Calculated properties

| Compound | Symmetry | System | Functional | Remark | Bulk modulus B [GPa] | expt. |
|---|---|---|---|---|---|---|
| tetragonal AuGeP₂ | I4̄2d, #122 | - | MACE-MPA-0 (machine-learned potential) | - | 57 | - |
| tetragonal VMnRu₂ intermetallic | P4/mmm, #123 | - | PBEsol | - | 258 | - |
| Ga2Al3P2Sb3 | R3m | - | PET-MAD-S 1.6 (machine-learned potential) | - | 61 | - |
| WC-type niobium(III) nitride | - | - | PBEsol | - | 339 | NbN (hexagonal epsilon-NbN, P63/mmc): bulk modulus = 373.3 GPa (ceramic, 300 K, ultrasonic interferometry) |
| tetragonal TiNiPd₂ intermetallic | P4/mmm, #123 | - | PET-OMat-S (machine-learned potential) | - | 181 | - |
| HfZr5Al3N3 | Cm | - | PBEsol | - | 151 | - |
| monoclinic CuAgGe₂N₂O₂ | Pm, #6 | - | MACE-MPA-0 (machine-learned potential) | - | 60 | - |
| cubic strontium mercury fluoride SrHg₃F₈ | Pm3̄m, #221 | - | PBEsol | - | 94 | - |
| cubic strontium gold antimonide SrAu₄Sb | F4̄3m, #216 | - | PBEsol | - | 106 | - |
| tetragonal CuAu₂In intermetallic | P4/mmm, #123 | - | r2SCAN | - | 128 | - |
| cubic ScCo₂In intermetallic | Fm3̄m, #225 | - | optB86b-vdW | - | 144 | - |
| trigonal Ga₃Al₃Te₂SeS₃ | P31m, #157 | - | HSE06+D3(BJ) | - | 36 | - |
| tetragonal Hf₅Mg intermetallic | P4/mmm, #123 | - | HSE06 | - | 90 | - |
| orthorhombic TiRhPdAg intermetallic | Pmmm, #47 | - | PET-MAD-S 1.6 (machine-learned potential) | - | 169 | - |
| monoclinic FrTl₂NbSe₃S | Cm, #8 | - | PBEsol | - | 19 | - |
| BaTa2O6 | C2/m | - | PBEsol | - | 93 | - |
| BaCaZn2Al2 | P-3m1 | - | PET-OMAD-S (machine-learned potential) | - | 42 | - |
| MgMoPt6 | P4/mmm | - | PET-OMAD-S (machine-learned potential) | - | 230 | - |
| Pt5Ga | C2/m | - | MACE-MPA-0 (machine-learned potential) | - | 221 | - |
| In2AlP2Sb | P-3m1 | - | PET-MAD-S 1.6 (machine-learned potential) | - | 71 | - |
| tetragonal Mg₄GaSn intermetallic | P4/mmm, #123 | - | PBEsol | - | 43 | - |
| tetragonal TaNb₅Fe₂ intermetallic | I4/mmm, #139 | - | r2SCAN | - | 173 | - |
| K2SnWO6 | Fm-3m | - | PBEsol | - | 171 | - |
| SnGe3Si6 | I-4m2 | - | PBEsol | - | 79 | - |
| rhombohedral yttrium scandium antimonide YScSb₂ | R3̄m, #166 | - | PET-OMAD-S (machine-learned potential) | - | 65 | - |
| monoclinic magnesium zinc lead bromide MgZnPb₂Br₈ | C2/m, #12 | - | HSE06+D3(BJ) | - | 21 | - |
| tetragonal strontium thioaluminate | I422, #97 | - | PBEsol | - | 40 | - |
| rhombohedral Ga₅P₃Sb₂ | R3m, #160 | - | PBEsol | - | 66 | - |
| cubic MgTiFe₄ intermetallic | F4̄3m, #216 | - | PBEsol | doubtful | 165 | - |
| alpha-anhydrous cadmium sulfate | - | at a pressure of 4 GPa | r2SCAN | - | 100 | - |
| rhombohedral strontium tin fluoride SrSnF₆ | R3̄, #148 | - | SG4 | - | 6 | - |
| K2RbLaI6 | R3 | - | SevenNet-l3i5 (machine-learned potential) | - | 7 | - |